Task: estimate the optB88-vdW result for SrZn5 (P6/mmm).
Answer: volume 19 Å³ per atom
As measured, SrZn5 (Pnma) has a volume of 19.59 Å³/atom (diffraction).

Task: estimate the evGW0@r2SCAN result for Sr2PtO4 (Cmmm).
Answer: theoretical smallest direct gap 3.606 eV

Q: What does HSE06 give for WGa2 (Cmcm) (on the lattice of WAl2)?
A: The theoretical band gap is 0.0 eV.

Q: What does PBEsol give for NbMoCN (R3m)?
A: The bulk modulus is 302 GPa.

Task: estimate the LDA result for zinc-blende CdSe (F-43m) (-3% uniaxial strain along [110]) (remark: without LO-TO splitting).
Answer: highest zone-center phonon frequency 183 cm⁻¹
When unstrained CdSe (zincblende, F-43m) is measured, the zone-centre TO phonon is 169 cm⁻¹ (300 K).

Task: estimate the PBEsol result for Sc4ZrO4 (I4/m) (on the lattice of Sc4ZrN4).
Answer: resistivity from phonons at 300 K (in the basal plane) 38.55 μΩ cm, resistivity from phonons at 300 K (along c) 83.55 μΩ cm, electron-phonon coupling constant λ 0.677 and electrons' mean free path at 300 K 2.911 nm

Task: estimate the r2SCAN result for CaMgAgEu (F-43m) (remark: not the ground state).
Answer: elastic Debye temperature 182.9 K

Task: estimate the r2SCAN+SOC result for ScSnTe (P4/nmm) (at 4 GPa).
Answer: volume 24 Å³ per atom

Task: estimate the r2SCAN+D3(BJ)-ATM result for In4O4I3Br (Cm).
Answer: mean electron effective mass 0.22 electron masses

Q: What does LDA give for RhIr4Al5 (P4/mmm) (remark: doubtful: it includes the strain energy of another functional's geometry)?
A: The formation energy is -1.0 eV per atom.

Task: estimate the PBEsol result for MgLuPdAg (F-43m) (remark: without LO-TO splitting).
Answer: highest zone-center phonon frequency 225 cm⁻¹

Q: What does HSE06+BSE give for Ba3OSe2 (P-3m1)?
A: The refractive index at 589 nm with excitons is 2.575.

Q: What does PBEsol give for CaTi2Pt3 (P4/mmm)?
A: The formation energy is -0.9 eV per atom.

Task: estimate the rVV10 result for HfZrSe3Te (P3m1) (-1.5% uniaxial strain along [1-100]).
Answer: volume 27 Å³ per atom

Task: estimate the HSE06+D3 result for oxygen difluoride (OF2) (I4_1/amd) (at 1 GPa).
Answer: change in volume -12.23 %

Q: What does HSE06 give for BeSiP2 (Pna21)?
A: The volume is 17 Å³ per atom.

Task: estimate the r2SCAN result for SiO2 (P21/c) (remark: without LO-TO splitting).
Answer: highest zone-center phonon frequency 1214 cm⁻¹
Experiment gives SiO2 (rutile (stishovite), P42/mnm) a highest zone-centre phonon of 967 cm⁻¹ (Raman scattering).

Q: What does SevenNet-l3i5 (machine-learned potential) give for ZnFeP2O7 (P1)?
A: The shear modulus (Hill average) is 36.03 GPa, the Young's modulus (Hill average) is 92.15 GPa, the highest zone-centre vibration of the computed cell is 1090 cm⁻¹, the Poisson's ratio (Hill average) is 0.279, the longitudinal speed of sound in a polycrystal is 5.574 km/s and the transverse speed of sound in a polycrystal is 3.087 km/s.

Q: What does MACE-MPA-0 (machine-learned potential) give for La3Y3Zn3AlIn2 (Imm2) (remark: without LO-TO splitting)?
A: The highest zone-center phonon frequency is 204 cm⁻¹.

Task: estimate the HISS result for YZrB4 (Immm).
Answer: theoretical band gap 0.0 eV

Task: estimate the PET-OMat-S (machine-learned potential) result for Ir10CoNi (I4/mmm) (remark: without LO-TO splitting).
Answer: highest zone-center phonon frequency 242 cm⁻¹

Task: estimate the HSE12s result for Pt7Ni2 (P-31m) (+2.4% biaxial strain in the (11-20) plane, other dimensions held).
Answer: theoretical band gap 0.0 eV

Task: estimate the PET-MAD-S 1.6+D3(BJ) (machine-learned potential) result for AsF3 (Pna21) (at 3 GPa) (remark: without LO-TO splitting).
Answer: highest zone-center phonon frequency 683 cm⁻¹

Task: estimate the HSE06 result for Bi12SnO20 (I23) (-1.2% uniaxial strain along [111]).
Answer: theoretical smallest direct gap 4.041 eV, energy relative to the unstrained cell 0.478 meV/atom and uniaxial stress, positive in tension -0.774 GPa

Q: What does r2SCAN+rVV10 give for BiScS3 (P21/m) (remark: doubtful: it includes the strain energy of another functional's geometry)?
A: The formation energy is -1.4 eV per atom.

Q: What does PBEsol give for ScPt2Sn (I4/mmm)?
A: The formation energy is -0.9 eV per atom.

Q: What does SevenNet-l3i5 (machine-learned potential) give for Y2Ni6B (Fm-3m) (remark: doubtful: the cell is unstable against strain in DFT)?
A: The bulk modulus is 139 GPa.

Task: estimate the HSE06 result for Ti2Pb (Cmcm) (remark: doubtful: it relaxed to a cell whose proportions differ from the given one's by over 8%).
Answer: volume 19 Å³ per atom

Q: What does PBEsol give for KGaBr3 (C2/m)?
A: The volume is 34 Å³ per atom.

Q: What does r2SCAN+rVV10 give for HfPb2GeO8 (Pmmm) (on the lattice of HfSn2GeO8)?
A: The theoretical band gap is 1.2 eV.

Task: estimate the r2SCAN result for Bi2Te2O7 (C2/m).
Answer: volume 17 Å³ per atom

Task: estimate the PET-OMat-S (machine-learned potential) result for Pb4HgSSe4 (R3m) (remark: doubtful: it relaxed to a cell whose proportions differ from the given one's by over 8%; without LO-TO splitting).
Answer: highest zone-center phonon frequency 204 cm⁻¹